DFT-PBEsol run on Rh5Co in P-3m1, +1% biaxial strain in the (0001) plane, other dimensions held finished: density of states within about 0.2 eV of the Fermi level = 1.321 states/eV per atom, spin polarisation near the Fermi level = -7.64 %, largest spin moment on one atom = 1.714 μB, magnetocrystalline anisotropy per volume (positive for an easy axis) = 0.263 MJ/m³, orbital moment of the most magnetic element = 0.102 μB, energy relative to the unstrained cell = 5.257 meV/atom
BEEF-vdW run on IrIn2 in Fm-3m, on the lattice of IrPb2 finished: density of states within about 0.2 eV of the Fermi level = 0.578 states/eV per atom, mean Fermi velocity = 7.079 10⁵ m/s, shear modulus (Hill average) = 23.39 GPa, Young's modulus (Hill average) = 58.62 GPa, elastic constant C11 = 70.15 GPa, elastic constant C12 = 24.22 GPa
DFT-PBEsol run on tetragonal YAu4Ag2 in I4/mmm, tetragonal, under biaxial strain of +2% in the (001) plane finished: density of states within about 0.2 eV of the Fermi level = 0.513 states/eV per atom, energy relative to the unstrained cell = 8.535 meV/atom, mean in-plane stress, positive in tension = 3.701 GPa
WC run on orthorhombic Ti5Cr in Cmmm, orthorhombic, +4.5% [001]/[010] shear strain finished: density of states within about 0.2 eV of the Fermi level = 1.296 states/eV per atom
PBE+U run on Sr3Ru2FeO9 in Cmcm finished: lattice constant a = 5.644 Å, lattice constant b = 9.767 Å, lattice constant c = 13.84 Å
DFT-r2SCAN run on orthorhombic Cd4SeTeS2 in Amm2, orthorhombic, under biaxial strain of +0.8% in the (100) plane finished: energy relative to the unstrained cell = 0.717 meV/atom, mean in-plane stress, positive in tension = 0.642 GPa
MACE-MPA-0 (machine-learned potential) run on rhombohedral Cd6S3Se2Te in R3m, rhombohedral finished: elastic constant C44 = 11.84 GPa, Poisson's ratio (Hill average) = 0.356, longitudinal speed of sound in a polycrystal = 3.471 km/s, transverse speed of sound in a polycrystal = 1.641 km/s, elastic Debye temperature = 178.4 K
MS-PBEl run on hexagonal ZnNi5 in P-62m, hexagonal finished: calculated band gap = 0.00 eV
PET-OMat-S (machine-learned potential) run on orthorhombic AlBiSe in Pnma, orthorhombic finished: volume = 30.0 Å³/atom
M08-SO run on CdTiO3 in Pnma, +0.8% uniaxial strain along [001] finished: calculated smallest direct gap = 6.957 eV, median energy of the optical transitions = 10.81 eV [lab value: unstrained CdTiO3 (Pnma): band gap 2.8 eV (powder, diffuse reflectance)]
DFT-PBEsol run on cubic cesium hexafluorostannate (Cs2SnF6) in Fm-3m, cubic finished: shear modulus (Hill average) = 5.75 GPa, Young's modulus (Hill average) = 15.30 GPa, elastic constant C11 = 22.76 GPa, elastic constant C12 = 11.11 GPa, elastic constant C44 = 5.70 GPa
DFT (LDA) run on hexagonal VAlO3 in P63/mmc, hexagonal, 90° spiral spin structure finished: largest spin moment on one atom = 1.816 μB, energy relative to the parallel start = -0.592 meV per V atom
PET-OMat-S (machine-learned potential) run on orthorhombic Ag3NbSe2Te2 in Fmm2, orthorhombic finished: volume = 27.2 Å³/atom
AM05 run on V2C in P-3m1 finished: density of states within about 0.2 eV of the Fermi level = 0.503 states/eV per atom
r²SCAN+D3(BJ) run on C10H7F2N3O in P-1 (remark: doubtful) finished: hole mass (harmonic mean over directions) = 2.285 m_e
DFT-PBEsol run on rhombohedral Sn2Ge5Te7 in R-3m, rhombohedral finished: formation energy = -0.14 eV/atom
DFT-HSE06 run on FeAsSe in P21/c finished: calculated band gap = 1.26 eV [lab value: band gap 0.6 eV (arsenopyrite type, ceramic, thermal gap, from resistivity at 600-900 K, resistivity vs temperature)]
DFT-r2SCAN run on monoclinic PdNiGe2 in P21/m, monoclinic, uniaxial strain ∥ [001]: -2.4% finished: calculated band gap = 0.00 eV
PET-OMat-S (machine-learned potential) run on monoclinic Co3AgCu4 in Cm, monoclinic finished: bulk modulus = 144 GPa
LAK run on CaIrO3-type magnesium metagermanate, under biaxial strain of -1% in the (001) plane finished: hole mass (harmonic mean over directions) = 1.631 m_e, energy relative to the unstrained cell = 2.916 meV/atom, mean in-plane stress, positive in tension = -4.611 GPa
MS-PBEl run on orthorhombic CaCdCu4O6 in Pmm2, orthorhombic finished: reflectance at 589 nm = 19.04 %, refractive index at 589 nm = 1.962, extinction coefficient at 589 nm = 0.960, refractive index at 193 nm = 1.805, extinction coefficient at 193 nm = 1.038
DFT-PBEsol run on MoNi7 in Fm-3m, -4.5% biaxial strain in the (001) plane finished: magnetic moment = 0.14 μB/atom
r²SCAN+D3(BJ)+SOC run on monoclinic S2As2O9 in P21/c, monoclinic, under 1 GPa finished: hole mass (harmonic mean over directions) = 2.269 m_e
PET-MAD-S 1.6 (machine-learned potential) run on monoclinic FrNa2LiCu2P2 in C2/m, monoclinic (remark: doubtful: it relaxed to a cell whose proportions differ from the given one's by over 8%) finished: volume = 24.9 Å³/atom
DFT-PBEsol run on tetragonal U2RuGa8 in P4/mmm, tetragonal, uniaxial [001] strain of +2.4%, laterally clamped (remark: not the ground state; doubtful) finished: magnetic moment = 0.34 μB/atom
r²SCAN+rVV10 run on trigonal Hf2TaS5Te in P3m1, trigonal finished: volume = 22.5 Å³/atom
CHGNet 0.3.0 (machine-learned potential) run on ZrGa2-type TiAl2, under 4.5 GPa finished: volume = 15.3 Å³/atom [lab value: TiAl2 (Cmmm) at ambient pressure: volume 16.09 Å³/atom (diffraction)]
DFT-HSE06 run on rhombohedral Sr2PtNiO6 in R-3, rhombohedral (remark: doubtful) finished: calculated band gap = 0.70 eV
rev-vdW-DF2 run on trigonal TaSn2PtSe8 in P3m1, trigonal finished: density of states within about 0.4 eV of the Fermi level = 0.259 states/eV per atom
DFT-PBEsol run on tetragonal Cs2NiBrCl5 in I4mm, tetragonal, under biaxial strain of -1.2% in the (001) plane finished: calculated smallest direct gap = 0.548 eV
r²SCAN+rVV10 run on trigonal Ni5AgIn9 in P31m, trigonal finished: density of states within about 0.4 eV of the Fermi level = 0.287 states/eV per atom
DFT-PBEsol run on monoclinic Na2AlFeO4 in P2/m, monoclinic (remark: doubtful) finished: electron effective mass = 3.63 m_e